When orthorhombic In₂GaAs₃ [Imm2] (+1% biaxial strain in the (001) plane) is calculated with SevenNet-l3i5 (machine-learned potential), the ΔE vs. the undeformed cell is 1.287 meV/atom and the mean in-plane stress σ_∥ (positive = tensile) is 0.741 GPa.
When monoclinic MgScGaSnN₄ [Pm] is calculated with DFT (PBEsol), the electron effective mass is 0.22 m_e.
When orthorhombic TaNb₄CN₄ [Amm2] is calculated with PET-OMAD-S (machine-learned potential), the formation energy per atom is -1.2 eV atom⁻¹.
Measurements on LaPtIn (P-62m) find a = 7.699, c = 4.133 Å (hexagonal ZrNiAl-type, 300 K, powder XRD). When hexagonal LaPtIn [P6̄2m] is calculated with DFT (PBE), the density is 10.20 g cm⁻³, the average nearest-neighbor distance is 2.974 Å, the lattice parameter along the a axis is 7.761 Å, the unit cell dimension c is 4.201 Å and the avg. NN distance at the Pt site (9 neighbors) is 3.048 Å.